Simulation summary

r²SCAN+rVV10 predicts that AsCuSe (Pbcn) has an average volume per atom of 21 Å³/atom. When it is measured, the volume is 21.29 Å³/atom (diffraction).

PET-OMat-S (machine-learned potential) predicts that MnPt<sub>2</sub>Zr (Pmmm) (ε<sub>biax</sub> = -0.5% in the (001) plane) (remark: not the ground state) has an E<sub>strained</sub> − E<sub>unstrained</sub> of 0.429 meV atom⁻¹ and an average in-plane stress (tensile positive) of -0.869 GPa.

r²SCAN gives Co<sub>5</sub>Ir<sub>2</sub> (R-3m) (ε<sub>biax</sub> = +1.5% in the (0001) plane) a magnetic moment of 1.5 μB/atom.

GGA-PBEsol predicts that calcium metavanadate (C2/m) has an average of the 6 shortest interatomic distances from the Ca site of 2.324 angstrom.

PET-OMat-S (machine-learned potential) predicts that L12 Co<sub>3</sub>Ti (Pm-3m) (ε<sub>biax</sub> = -1.5% in the (110) plane) has an E<sub>strained</sub> − E<sub>unstrained</sub> of 5.863 meV atom⁻¹ and an average in-plane stress (tensile positive) of -5.753 GPa.

r²SCAN0 gives Ge<sub>2</sub>SeSn<sub>2</sub>Te<sub>3</sub> (Pm) (+1.6% axial strain in the [010] direction) a calculated bandgap energy of 1.5 eV.

r²SCAN gives Ru2HfGe2 (I4/mmm) a ΔE<sub>f</sub> of -0.4 eV/atom.

PET-OMAD-S (machine-learned potential) predicts that Li<sub>3</sub>Te<sub>4</sub>V (P-43m) has a modulus of rigidity (Hill average) of 1.87 GPa, an isotropic Young's modulus in the Voigt–Reuss–Hill (VRH) scheme of 5.14 GPa, an elastic stiffness c11 of 16.61 GPa, an elastic stiffness c12 of 2.14 GPa, an elastic stiffness c44 of 0.38 GPa and a ν (Hill average) of 0.377.